{"compound": "chalcopyrite silver indium selenide", "space_group": "I-42d", "system": "+1% equibiaxial strain in (110)", "method": "PBE0", "calculated minimum vertical band gap [eV]": 1.564, "lab value": "unstrained AgInSe2 (chalcopyrite, I-42d): band gap = 1.23 eV (200 K, optical absorption)"}
{"compound": "ScNbF8", "space_group": "Amm2", "method": "HSE06+D3", "photon energy at which the absorption coefficient reaches 10 μm⁻¹ [eV]": 7.269, "optical reflectance for 589 nm light [%]": 5.117, "index of refraction at 589 nm": 1.585, "589 nm extinction coefficient": 0.000, "index of refraction at 193 nm": 1.813, "193 nm extinction coefficient": 0.001}
{"compound": "Co2Pt2Ni", "space_group": "Imm2", "system": "-2.25% biaxial strain in the (001) plane", "method": "GGA-PBEsol", "atomic volume [Å³/atom]": 12.2}
{"compound": "Rh2NiSe6", "space_group": "C2/m", "method": "PET-OMat-S (machine-learned potential)", "atomic volume [Å³/atom]": 19.2}
{"compound": "GdSbO4", "space_group": "I41/a", "method": "GGA-PBEsol", "maximum atom-resolved spin moment [μ_B]": 6.881}
{"compound": "C4H12F4O2Se2Sn2", "space_group": "P-1", "system": "-2.4% [100] uniaxial strain", "method": "r2SCAN+D3(BJ)-ATM", "atomic volume [Å³/atom]": 11.7}
{"compound": "romarchite (tin monoxide)", "system": "[001]–[110] shear strain: +1.2%", "method": "HISS", "calculated minimum vertical band gap [eV]": 2.963, "lab value": "unstrained SnO (P4/nmm): smallest direct gap = 2.27 eV"}
{"compound": "KBaAs", "space_group": "F-43m", "method": "AFQMC", "cohesive energy of the solid [eV/atom]": 2.807}
{"compound": "Al6TeO12", "space_group": "R-3", "method": "MACE-MPA-0 (machine-learned potential)", "C44 [GPa]": 138.6, "polycrystalline Poisson's ratio ν (Hill average)": 0.289, "vL (polycrystal) [km/s]": 9.009, "transverse wave speed cT in a polycrystalline solid [km/s]": 4.905, "ΘD (elastic) [K]": 773.4}
{"compound": "antiperovskite Ca3SnO", "space_group": "Pm-3m", "system": "-1.5% biaxial strain in the (110) plane", "method": "r2SCAN+rVV10", "calculated bandgap energy [eV]": 0.00}
{"compound": "PbZnSSe", "space_group": "P63mc", "method": "LDA", "electron effective mass m* [m0]": 0.39}
{"compound": "SrPdO3", "space_group": "P63/mmc", "method": "PET-MAD-S 1.6 (machine-learned potential)", "remark": "doubtful: the cell is unstable against strain in DFT", "C11 [GPa]": 163.0, "C12 [GPa]": 54.53, "C13 [GPa]": 42.33, "C33 [GPa]": 286.6, "C44 [GPa]": -28.48}